Compound, Symmetry, System, observed, Method, Volume per atom [Å^3/atom]
SnCu2Br6, R-3, P = 4 GPa, -, HSE06+D3, 24
Cu4BaSb2, Cmmm, -, -, PBEsol, 20
ReLi3O4, I-42m, P = 10 GPa, -, r2SCAN, 9
Heusler TaRu2Al, Fm-3m, -, -, r2SCAN, 15
Pt2Hf3, P-3m1, -, -, rev-vdW-DF2, 21
Hg8S6SeTe, R3m, -, -, PBEsol, 27
Al3InP2As2, R3m, ε_biax = -1% in the (0001) plane, -, GFN1-xTB (tight binding), 22
BiCa4Te2Br, I4/mmm, P = 1.5 GPa, -, MACE-MPA-0 (machine-learned potential), 31
HfBi2SrO6, R3, P = 9 GPa, -, PBEsol, 14
AgCu3Cl4, I-42m, -, -, HSEsol, 21
GaAl2As3, I-4m2, -1.2% biaxial strain in the (110) plane, -, PBEsol, 23
Al3GaSe6, Cm, -, -, r²SCAN+SOC, 28
GeSi2, I4_1/amd, -2% strain applied along the [100] axis, -, PBEsol, 21
Pt2In, P-1, -, -, HSEsol, 16
Ge4AsP3, I4mm, P = 9 GPa, -, HSE06, 17
Be3Hg5S6Se2, P3m1, -, -, MACE-MPA-0 (machine-learned potential), 23
PbGe2Si5, R3m, -, -, SevenNet-l3i5 (machine-learned potential), 24
SnZr2Zn, I4/mmm, -, -, HSE06, 20
AlTi7N2, Fm-3m, -, -, PBEsol, 14
BaAuPb3, I4mm, -, -, MS0, 31
AgCa5, P4/mmm, -, -, LDA, 34
perovskite KZnF3, Pm-3m, -, volume 13.29 Å³/atom (diffraction), AFQMC, 13
YCsS2, P6_3/mmc, -, -, HISS, 29
AgKF2, P6_3/mmc, ε_biax = -1.5% in the (11-20) plane, -, PET-OMat-S (machine-learned potential), 17
HgCdPb4S4Se2, P1, -, -, LDA, 25
CaAl2Bi2, R-3m, -, -, PBEsol, 30
MgZnSSe, P4/mmm, -, -, PET-MAD-S 1.6 (machine-learned potential), 18
fluorite-type SiO2, Fm-3m, -, SiO2 (P3221): volume 12.55 Å³/atom (diffraction), LDA, 8
ZrYF6, Fm-3m, -, -, PET-OMAD-S (machine-learned potential), 19
Ag2GeTe2S, Cmc2_1, -, -, r2SCAN, 28
Sc2PN, R-3m, -, -, HSE06, 15
ZnW2O4, Fd-3m, ε_biax = -0.75% in the (111) plane, -, HISS, 11